Simulation summary

Task: estimate the B3LYP result for type-I clathrate K4Si23.
Answer: ΔEf 0.07 eV atom⁻¹

Q: What does B3LYP give for trirutile Ta2CoO6?
A: The calculated band gap Eg is 4.20 eV.
As measured, it has an optical gap of 3.22 eV (taking the gap as direct, at an unstated temperature, by diffuse reflectance, on a powder).

Task: estimate the vdW-DF3-opt2 result for CsYHgSe3 (Cmcm).
Answer: a 4.238 angstrom, unit-cell parameter b 15.749 angstrom and unit-cell parameter c 11.012 angstrom
Experimentally, it has a = 4.223, b = 15.839, c = 10.997 Å (153 K, diffraction, on the paper's own axes).

Q: What does vdW-DF-cx give for D03 Fe3Ga (Fm-3m)?
A: The site-resolved spin magnetic moment of Fe is 2.42 μB.
As measured, it has an ordered moment of 2.5 μB (for Fe).

Task: estimate the HISS result for orthorhombic FeNdO3 (on the r2SCAN+U structure) (remark: 4f levels left out).
Answer: calculated band gap Eg 4.61 eV
As measured, it has an optical gap of 2.06 eV (orthorhombic).

Q: What does PBE+U give for siderite (FeCO3)?
A: The ΔEf is -1.72 eV atom⁻¹.
Experiment gives it a formation enthalpy of -740.6 kJ/mol (298 K).

Task: estimate the B3LYP result for cubic NbKO3.
Answer: stiffness matrix element C33 405 GPa, stiffness matrix element C44 103 GPa and stiffness matrix element C66 103 GPa
Experiment gives NbKO3 (Pm-3m) a C44 of 90 GPa (cubic, high-temperature cubic phase).

Task: estimate the LC-ωPBE result for zinc-blende AlAs (F-43m) (on the r2SCAN structure).
Answer: calculated minimum direct energy gap 7.40 eV
In the lab, it shows a smallest direct gap of 3.1 eV (zincblende, low temperature).

Task: estimate the PBE+D3 result for rhodochrosite (MnCO3) (#167) (remark: D3 may have made this false).
Answer: ΔEf -1.49 eV atom⁻¹
When MnCO3 (R-3c) is measured, the formation enthalpy is -213.9 kcal/mol (crystalline).

Q: What does RPBE give for orthorhombic NiLaC2 (#38)?
A: The speed of sound for longitudinal waves is 5.85 km s⁻¹, the shear wave velocity is 3.36 km s⁻¹ and the θD is 454 K.
In experiments on it, the Debye temperature is 445 K (orthorhombic Amm2, calorimetric, low-temperature specific heat).

Task: estimate the HISS result for ilmenite NiTiO3 (R-3) (on the r2SCAN+U structure).
Answer: calculated band gap Eg 5.14 eV

Q: What does BEEF-vdW give for chalcopyrite SnCdAs2?
A: The speed of sound for longitudinal waves is 3.72 km s⁻¹, the shear wave velocity is 2.04 km s⁻¹ and the θD is 215 K.
When SnCdAs2 (I-42d) is measured, the transverse speed of sound is 2.06 km/s and the Debye temperature is 234 K (chalcopyrite, calorimetric, 0 K value, low-temperature specific heat).

Q: What does rVV10 give for NaCl-type SnTe?
A: The modulus of elasticity in shear (isotropic) is 26.7 GPa, the Young's modulus of a randomly oriented polycrystal is 65.7 GPa, the polycrystalline Poisson's ratio ν is 0.231, the stiffness matrix element C11 is 113 GPa, the stiffness matrix element C12 is 4.6 GPa and the stiffness matrix element C13 is 4.6 GPa.
As measured, it has a shear modulus of 19.7 GPa (ultrasonic pulse echo), a Young's modulus of 51.2 GPa (ultrasonic pulse echo), a Poisson's ratio of 0.3 (ultrasonic pulse echo), a C11 of 109.3 GPa (cubic, 293 K) and a C12 of 7.5 GPa (298 K).

Task: estimate the r2SCANh result for B35 FeGe.
Answer: a 5.032 angstrom and unit-cell parameter c 4.180 angstrom
Experiment gives it a = 4.997 Å (hexagonal).

Task: estimate the AM05 result for hexagonal Ni3Ce7 (#186).
Answer: ΔEf -0.10 eV atom⁻¹

Q: What does PBE give for L12 Rh3Hf?
A: The V/N is 15.4 Å^3/atom.
In experiments on Rh3Hf (Pm-3m), the volume is 14.96 Å³/atom (diffraction).

Q: What does B3LYP give for rock-salt BaSe (Fm-3m) (on the r2SCAN+rVV10 structure)?
A: The calculated minimum direct energy gap is 3.51 eV.
When BaSe (Fm-3m) is measured, the smallest direct gap is 3.66 eV (NaCl type, single crystal, 2 K, direct gap at X point).

Q: What does optB88-vdW give for Sn2Ta2O7 (Fd-3m)?
A: The ΔEf is -2.47 eV atom⁻¹.

Q: What does revPBE+D3 give for B1 NaI?
A: The stiffness matrix element C33 is 45.6 GPa, the stiffness matrix element C44 is 7.5 GPa and the stiffness matrix element C66 is 7.5 GPa.
Experimentally, it has a C44 of 7.4 GPa (295 K).

Task: estimate the r2SCAN result for monoclinic Pr2Te4O11 (#15).
Answer: ΔEf -1.95 eV atom⁻¹

Task: estimate the BEEF-vdW result for hauerite (MnS2) (#205).
Answer: K0 55 GPa
In the lab, MnS2 (Pa-3) shows a bulk modulus of 76 GPa (hauerite, static compression).

Q: What does r2SCAN give for Cs2NaBiCl6 (Fm-3m)?
A: The ΔEf is -1.87 eV atom⁻¹.

Task: estimate the PBE+D3 result for chalcopyrite MgSiP2.
Answer: ΔEf -0.43 eV atom⁻¹

Q: What does rev-vdW-DF2 give for orthorhombic FeLuO3 (#62)?
A: The ΔEf is -2.56 eV atom⁻¹.

Q: What does mTASK give for orthorhombic In4Te3 (#58) (on the r2SCAN+rVV10 structure)?
A: The calculated band gap Eg is 0.60 eV.
In the lab, it shows a band gap of 0.48 eV (In4Se3 type, orthorhombic, direct).

Q: What does vdW-DF2, Reuss's bound, as under hydrostatic pressure give for layered CoLiO2?
A: The K0 is 131 GPa.
In the lab, it shows a bulk modulus of 149 GPa.

Q: What does HSE06+D3 give for monoclinic Mg7Si4O16H2 (#5)?
A: The ΔEf is -2.79 eV atom⁻¹.

Q: What does r2SCAN give for LiSn2As2 (R-3m)?
A: The speed of sound for longitudinal waves is 3.19 km s⁻¹ and the θD is 161 K.

Q: What does an optimally tuned hybrid with spin-orbit coupling give for orthorhombic Ba2SiO4 (on the r2SCAN structure)?
A: The calculated band gap Eg is 7.69 eV.

Task: estimate the vdW-DF2 result for zircon-type LuPO4 (#141).
Answer: a 6.927 angstrom and unit-cell parameter c 6.107 angstrom
Experimentally, it has a = 6.783, c = 5.947 Å (xenotime).

Q: What does PBE0 give for gamma-CuI (#216)?
A: The εs is 6.5.
Experiment gives it a static permittivity of 6.5 (experimental value quoted from Hanson et al.).

Task: estimate the BLYP result for AlB2-type CrB2.
Answer: a 2.971 angstrom and unit-cell parameter c 3.135 angstrom
Experiment gives it a = 2.969, c = 3.066 Å (θ, AlB2 type).